1. Ga₂Mn₂Y₂C (space group C2/m, monoclinic): PET-OMat-S (machine-learned potential) formation energy -0.47 eV/atom
2. ScSr₂O₃F (space group P4/nmm, tetragonal): GW (G₀W₀@r2SCAN) computed band gap 5.27 eV; vs experiment: ScSr2O3F (K2MgF4-type layered perovskite, I4/mmm): band gap = 5.38 eV (powder, diffuse reflectance spectroscopy)
3. Ni₇Ir (space group Fm3̄m, cubic), -1.5% [001] uniaxial strain: MACE-MPA-0 (machine-learned potential) volume 11.4 Å³/atom
4. Cs2Sr2PAs (space group P4mm): PBEsol lowest optical phonon at the zone centre (negative if imaginary) 32.22 cm⁻¹
5. NbB2 (space group P6/mmm), on the lattice of WB2: r2SCAN elastic Debye temperature 898.5 K; vs experiment: unstrained NbB2 (P6/mmm): Debye temperature = 720 K (300 K)
6. Co4PtAl3 (space group P4mm): PBEsol volume 12.3 Å³/atom
7. Cu₂Rh₆Ca₃Ba (space group R3m, rhombohedral), -2.4% [0001] uniaxial strain: HSE12s volume 17.7 Å³/atom
8. Sn₆Ru₅Fe (space group C2/m, monoclinic): HISS computed band gap 0.00 eV
9. Zn₄SSePo₂ (space group I4̄2m, tetragonal), +1% [110] uniaxial strain: HSE06 computed band gap 0.93 eV
10. Al₃CrZr₃Si₂ (space group P6̄2m, hexagonal): PBEsol density of states within about 0.2 eV of the Fermi level 0.704 states/eV per atom, spin polarisation near the Fermi level -22.95 %, shear modulus (Hill average) 80.50 GPa, Young's modulus (Hill average) 201.6 GPa, elastic constant C11 220.8 GPa, elastic constant C12 81.14 GPa
11. Sc5Al3 (space group P4/mmm): MACE-MPA-0 (machine-learned potential) lowest optical phonon at the zone centre (negative if imaginary) 82.76 cm⁻¹
12. ReTe2Cl12 (space group P-1), -2.4% uniaxial strain along [001]: GW (G₀W₀@r2SCAN) computed band gap 2.61 eV